Calculated properties

Formula & Space group & System & Method & Remark & Result & experiment \\
\hline
HgCdSSe & P3m1 & - & r2SCAN+D3(BJ) & - & formation energy -0.51 eV per atom & - \\
Ni3RhAl4 intermetallic & Im-3m, no. 229 & - & PET-OMat-S (machine-learned potential) & - & lowest optical phonon at the zone centre (negative if imaginary) 109.2 cm⁻¹ & - \\
lanthanum yttrium oxide (La4Y2O9) & C2/m, no. 12 & - & PET-OMat-S (machine-learned potential) & - & volume 15.6 Å³ per atom & - \\
lithium iron titanium oxide (Li5FeTi6O16) & Pm, no. 6 & - & PBE+U & - & formation energy -3.05 eV per atom & - \\
CdZnTe2 & P-4m2 & -1% uniaxial strain along [100] & MACE-MPA-0 (machine-learned potential) & - & energy relative to the unstrained cell 0.457 meV/atom; uniaxial stress, positive in tension -0.441 GPa & - \\
strontium hafnium ruthenium oxide (Sr2HfRuO6) & P4/mmm, no. 123 & - & PBE & - & volume 13.3 Å³ per atom & - \\
zirconium hydride (ZrH2) & I41/amd, no. 141 & - & PBE & - & density of states within about 0.2 eV of the Fermi level 0.483 states/eV per atom & - \\
GeSn2C3 & P3m1, no. 156 & - & r2SCAN & - & density of states within about 0.2 eV of the Fermi level 0.242 states/eV per atom & - \\
ordered Sc2Ga0.5Al0.5As3 & P3m1, no. 156 & - & r2SCAN & - & electron effective mass 0.15 electron masses & - \\
TaRhIr2 intermetallic & P4/mmm, no. 123 & - & PBEsol & - & calculated band gap 0.00 eV & - \\
AuPd4In3 & P-6m2 & at 5 GPa & PBEsol & - & density of states within about 0.2 eV of the Fermi level 0.651 states/eV per atom & - \\
molybdenum sulfide (MoS2) & - & sheet, biaxial strain ε_∥ = +2.4% & LDA & - & calculated band gap 1.12 eV & - \\
wurtzite BN & - & -0.8% axial strain in the [11-20] direction & GFN1-xTB (tight binding) & - & energy relative to the unstrained cell 1.040 meV/atom; uniaxial stress, positive in tension -7.100 GPa & - \\
zinc indium gallium oxide (Zn2InGaO5) & P63/mmc, no. 194 & +4.5% (0001) biaxial strain & HSE06@PBE & - & calculated band gap 2.42 eV & unstrained Zn2InGaO5 (P63/mmc): band gap = 3.23 eV (powder, optical gap) \\
chromium niobium nitride (CrNbN2) & P4/mmm, no. 123 & - & MACE-MPA-0 (machine-learned potential) & - & elastic constant C44 22.83 GPa & - \\
indium antimonide (InSb) & - & - & PBE & - & lattice constant a 6.609 Å; density 5.444 g/cm³; mean distance to the nearest neighbour 2.862 Å; shortest distance from Sb to its first shell of neighbours 2.862 Å; longest distance from Sb to its first shell of neighbours 2.862 Å & a = 6.474 Å (zincblende, 298 K), density = 5.78 g/cm³ (cubic) \\
HfOHCl & Pmm2 & - & LDA & - & density of states within about 0.2 eV of the Fermi level 0.609 states/eV per atom; mean Fermi velocity 2.565 10⁵ m/s & - \\
indium gallium aluminum nitride (In2GaAl3N6) & P31m, no. 157 & ordered, space group P31m, 33% unlike pairs & PET-MAD-S 1.6+D3(BJ) (machine-learned potential) & - & bulk modulus 186 GPa & - \\
GeSi9 & Cm & at 3 GPa & PBEsol & doubtful & electron effective mass 0.26 electron masses & - \\
ordered Mg0.25Cd0.25Zn0.5O & P3m1, no. 156 & - & PBE0@PBE & - & calculated band gap 2.68 eV & - \\
51R-SiC & R3m, no. 160 & +1% (0001) biaxial strain & r2SCAN & - & volume 10.5 Å³ per atom & unstrained SiC (51-layer polytype, R3m): volume = 10.34 Å³/atom (diffraction) \\
magnesium cobalt oxide (MgCo2O4) & Pmmn, no. 59 & -2.4% (100) biaxial strain & PBE & - & energy relative to the unstrained cell 12.38 meV/atom; mean in-plane stress, positive in tension -8.704 GPa & - \\
MnRhAg2 intermetallic & Fm-3m, no. 225 & at 3 gigapascals & r2SCAN & - & magnetic moment 1.18 μB per atom & - \\
ordered Zr0.8Ti0.2N & R-3m, no. 166 & - & PBEsol & - & lattice constant a 3.179 Å; lattice constant c 38.80 Å; density 7.082 g/cm³; mean distance to the nearest neighbour 2.235 Å; shortest distance from Zr to its first shell of neighbours 2.256 Å; longest distance from Zr to its first shell of neighbours 2.273 Å & - \\
Ta3NbS10 & Pmm2 & - & MACE-MPA-0 (machine-learned potential) & - & formation energy -0.62 eV per atom & - \\
HfTi2NbSi8 & Amm2 & +3% biaxial strain in the (001) plane & SevenNet-l3i5 (machine-learned potential) & - & energy relative to the unstrained cell 22.43 meV/atom; mean in-plane stress, positive in tension 7.723 GPa & - \\
ordered Cd0.8Hg0.2S & Imm2, no. 44 & +1% (001) biaxial strain & LDA & - & electron effective mass 0.06 electron masses & - \\
LuAgV4O12 & P-1 & -0.5% biaxial strain in the (001) plane & PBEsol & - & volume 14.5 Å³ per atom & - \\
MgZn4O5 & I-4 & - & HSE06@PBE & - & calculated smallest direct gap 2.957 eV & Zn0.8Mg0.2O (alloy, Fm-3m): smallest direct gap = 4.73 eV (film, abstract says band gap) \\
sodium lanthanum titanium oxide (NaLaTi2O6) & P4/mmm, no. 123 & +3.6% [100]/[001] shear strain & WC & - & calculated smallest direct gap 2.112 eV & - \\
ordered Sn0.5Ge0.5C4 & R3m, no. 160 & - & rev-vdW-DF2 & - & density of states within about 0.2 eV of the Fermi level 0.164 states/eV per atom & - \\
Zr2Ni intermetallic & I4/mcm, no. 140 & at 4.5 gigapascals & PET-MAD-S 1.6 (machine-learned potential) & - & volume 17.8 Å³ per atom & Zr2Ni (I4/mcm) at ambient pressure: volume = 18.47 Å³/atom (diffraction) \\